DFT results

Cd4MgSSe4 (space group Imm2), As substitutional on Se (site 2 of 4), As doping level: 25%
functional: PBEsol
a-axis lattice constant: 4.162 angstrom
b: 4.160 angstrom
c lattice constant: 31.03 angstrom
mean distance between the dopant and its 4 nearest neighbours: 2.631 angstrom
relative change in mean atomic volume: -0.639 %

InCuSSe(010) surface (space group Cc), t_film = 12.1 Å
functional: PBE
theoretical band-gap energy: 0.49 eV
measured: bulk InCuSSe (alloy, I-42d): band gap = 1.2 eV

Nb2C(10-10) surface (space group P-3m1), t_film = 10.9 Å
functional: PBEsol
WF: 3.24 eV

TiHfSe2Te2 (space group P3m1), neutral Hf-on-Ti antisite, vs. pure elements, 24 atoms/cell
functional: rev-vdW-DF2
remark: doubtful: it includes the strain energy of another functional's geometry
formation energy E_f: -0.52 eV